Computed values

rhombohedral GaSc3N4 (space group R-3m), -1.2% biaxial strain in the (0001) plane by PBE => volume 10.9 Å³ per atom
tetragonal Sn2GePb (space group P-4m2) by vdW-DF2 (remark: doubtful) => mean Fermi velocity 5.732 10⁵ m/s
monoclinic CrMo2Ta3N6 (space group C2/m) by PET-OMat-S (machine-learned potential) => formation energy -0.74 eV per atom
PbSi2N4 (space group Cc) by PBE => hole mass (harmonic mean over directions) 1.273 m_e
wurtzite indium arsenide (space group P63mc) by PBE (remark: without LO-TO splitting) => highest zone-center phonon frequency 201 cm⁻¹ [expt.: InAs (P63mc): highest zone-centre phonon = 217.2 cm⁻¹ (nanostructure, 78 K, Raman scattering)]
hexagonal PtHf3 (space group P63/mmc), at 2.5 GPa by LDA (VWN) => density of states within about 0.2 eV of the Fermi level 1.017 states/eV per atom
orthorhombic PdCoRuSi6 (space group Imm2) by PET-OMat-S (machine-learned potential) => volume 14.5 Å³ per atom
γ-CuTi by PBEsol => density of states within about 0.2 eV of the Fermi level 0.598 states/eV per atom, mean Fermi velocity 3.828 10⁵ m/s, melting point 1183 K [expt.: melting point = 984 °C, or 1257 K (δ, CuTi type, congruent)]
monoclinic Sn2ZrHfS8 (space group Pm), +2% biaxial strain in the (001) plane by PBE+D3(BJ) => lattice constant a 8.724 Å, lattice constant b 3.713 Å, lattice constant c 8.523 Å, density 4.607 g/cm³, mean distance to the nearest neighbour 2.552 Å, shortest distance from S to its first shell of neighbours 2.503 Å
orthorhombic W2TaN3 (space group Amm2) by MACE-MPA-0 (machine-learned potential) => lowest optical phonon at the zone centre (negative if imaginary) 103.8 cm⁻¹
hexagonal tungsten digermanide (space group P6222) by PBEsol => density of states within about 0.2 eV of the Fermi level 0.296 states/eV per atom, shear modulus (Hill average) 106.0 GPa, Young's modulus (Hill average) 268.0 GPa, elastic constant C11 316.3 GPa, elastic constant C12 88.56 GPa, elastic constant C13 135.0 GPa
orthorhombic CdPb2As2 (space group Cmc21), +4.5% shear strain between [100] and [001] by PBE0@PBE => calculated smallest direct gap 1.292 eV
monoclinic ZrHf4O10 (space group C2/m) by PBEsol (remark: doubtful) => hole mass (harmonic mean over directions) 0.704 m_e
cubic lanthanum hexaboride (space group Pm-3m), +3% biaxial strain in the (001) plane, other dimensions held by PBEsol => density of states within about 0.2 eV of the Fermi level 0.138 states/eV per atom, energy relative to the unstrained cell 26.81 meV/atom, mean in-plane stress, positive in tension 13.44 GPa
orthorhombic TiZrGe2 (space group Pmmn), at 9 GPa by PBE => density of states within about 0.2 eV of the Fermi level 0.364 states/eV per atom
w-boron nitride (space group P63mc), +3% uniaxial strain along [11-20] by PBEsol => static dielectric constant 7.0 [expt.: unstrained BN (phase not stated): static permittivity = 4.2 (ceramic, at 60 Hz)]